First-principles data

Formula  Symmetry  Case  Theory  Remark  Result  experimental value
LaTaO4  I-4m2  +1% uniaxial strain along [110]  optB88-vdW  -  calculated E_g 2.16 eV  -
HfMoPt8  No. 2  +1.2% uniaxial strain along [001]  DFT (PBEsol)  -  density of states within about 0.2 eV of the Fermi energy 1.038 states/eV per atom; strain-induced change in total energy 1.896 meV/atom; uniaxial tensile stress (negative in compression) 3.272 GPa  -
K2La2Zr3O10  No. 139  -  CHGNet 0.3.0 (machine-learned potential)  -  cell volume per atom 15.7 Å³ per atom  -
Sb2Ge3O9  -  sheet, +0.5% uniaxial strain in its plane, at right angles to a shortest lattice vector  DFT (PBEsol)  -  E_vac − E_VBM 6.43 eV  -
WSeTe  -  2D form, +2.4% biaxial strain in its plane  HSE06@PBE  -  EA 3.63 eV  -
ZrSiO4  No. 115  -  DFT (PBEsol)  -  ΔE_f -2.70 eV atom⁻¹  ZrSiO4 (phase not stated): formation enthalpy = -2033 kJ/mol (298 K)
SmFe2Ni  No. 166  -  DFT (PBE)  -  cell volume per atom 15.5 Å³ per atom  -
β-Si3N4  -  -1.6% biaxial strain in the (0001) plane  DFT (PBEsol)  -  cell length a 7.503 angstrom; c lattice constant 2.932 angstrom; density 3.259 g/cm³; average distance from each atom to its closest neighbor 1.718 angstrom; shortest N–neighbor distance in the first coordination shell 1.713 angstrom; d_max from N to its first coordination shell 1.732 angstrom  unstrained Si3N4 (β, P63/m): a = 7.608, c = 2.911 Å, density = 3.2 g/cm³ (whisker)
MgHgSe2  No. 156  -  DFT (PBE)  -  cell volume per atom 28.8 Å³ per atom  -
Ga7P6As  No. 44  +1% uniaxial strain along [100]  GFN1-xTB (tight binding)  -  cell volume per atom 22.8 Å³ per atom  -
TaGe2Sb  No. 160  +3% biaxial strain in the (0001) plane  DFT (r2SCAN)  -  cell length a 3.839 angstrom; c lattice constant 20.39 angstrom; density 8.576 g/cm³; average distance from each atom to its closest neighbor 2.677 angstrom; shortest Ge–neighbor distance in the first coordination shell 2.598 angstrom; d_max from Ge to its first coordination shell 2.674 angstrom  -
Mo2S3Se  -  2D form  hybrid DFT (HSE06)  doubtful  EA 4.29 eV  -
AuCu2  P-3m1  -  LAK  doubtful: it includes the strain energy of another functional's geometry  ΔE_f 0.07 eV atom⁻¹  -
In3GaSe4  No. 8  +1.2% uniaxial strain along [010]  HSE06@PBE  -  calculated E_g 0.76 eV  -
TaSnS2  No. 194  -  DFT (PBE)  -  density of states within about 0.2 eV of the Fermi energy 0.307 states/eV per atom  -
WMoS2Se2  P3m1  -  PBE0  -  calculated E_g 1.82 eV  WMoS2Se2 (alloy, P63/mmc): optical gap = 1.74 eV (nanostructure, UV-Vis absorbance)
TiSiC2  No. 156  -  WC  doubtful  electron effective mass 0.90 m_0  -
AuCuIn2  No. 164  -  revPBE+D3(BJ)  -  ΔE_f -0.01 eV atom⁻¹  -
Y2CdS4 thiospinel  -  -  DFT (r2SCAN)  -  cell length a 11.25 angstrom; density 3.905 g/cm³; average distance from each atom to its closest neighbor 2.617 angstrom; shortest S–neighbor distance in the first coordination shell 2.569 angstrom; d_max from S to its first coordination shell 2.737 angstrom  a = 11.172 Å (spinel), density = 3.94 g/cm³ (spinel, calculated from X-ray cell)
Al2CS  No. 156  -  PBEsol+D3  -  electron effective mass 0.37 m_0  -
BaSrCd10  No. 191  -  DFT (PBEsol)  -  ΔE_f -0.24 eV atom⁻¹  -
InBNSb  No. 160  +1.5% uniaxial strain along [11-20]  DFT (PBEsol)  -  density of states within about 0.2 eV of the Fermi energy 0.125 states/eV per atom; strain-induced change in total energy 1.700 meV/atom; uniaxial tensile stress (negative in compression) 2.137 GPa  -
Cs2HF  No. 166  +2.4% uniaxial strain along [0001], other dimensions held  DFT (PBE)  -  average distance from each atom to its closest neighbor 3.131 angstrom; shortest F–neighbor distance in the first coordination shell 3.106 angstrom; d_max from F to its first coordination shell 3.106 angstrom  -
GaAl3N4  No. 6  -  HSE06+D3(BJ)-ATM  -  calculated E_g 4.93 eV  Al0.75Ga0.25N (alloy, wurtzite, P63mc): band gap = 5.25 eV (film, 300 K, deep-UV photoluminescence)
TaSnPt2Te8  No. 10  +1.5% biaxial strain in the (001) plane, other dimensions held  rev-vdW-DF2  -  density of states within about 0.4 eV of the Fermi energy 0.580 states/eV per atom; strain-induced change in total energy 3.651 meV/atom; average in-plane stress (tensile positive) 1.385 GPa  -
Ti7IrSi8  Pm  -  DFT (PBEsol)  -  density of states within about 0.4 eV of the Fermi energy 0.492 states/eV per atom  -
YAlO3  No. 140  -  DFT (PBE)  doubtful  hole effective mass m_h* harmonically averaged over directions 2.132 m_0  -
In2AlSb3  No. 119  +1% biaxial strain in the (001) plane  PET-OMat-S (machine-learned potential)  -  cell volume per atom 34.6 Å³ per atom  -
HfSSe  No. 160  -  DFT (PBE)  -  cell length a 7.497 angstrom; c lattice constant 18.32 angstrom; density 6.471 g/cm³; average distance from each atom to its closest neighbor 2.600 angstrom; shortest Hf–neighbor distance in the first coordination shell 2.552 angstrom; d_max from Hf to its first coordination shell 2.697 angstrom  -
MnO  No. 166  -  SevenNet-0 (machine-learned potential)  doubtful  cell volume per atom 11.4 Å³ per atom  MnO (Fm-3m): volume = 10.96 Å³/atom (diffraction)
TiMo2  No. 69  +2% uniaxial strain along [010]  DFT (PBE)  -  cell volume per atom 16.1 Å³ per atom  -
SnSi6C7  R3m  -2.4% uniaxial strain along [0001]  PET-MAD-S 1.6+D3(BJ) (machine-learned potential)  -  cell volume per atom 10.8 Å³ per atom  -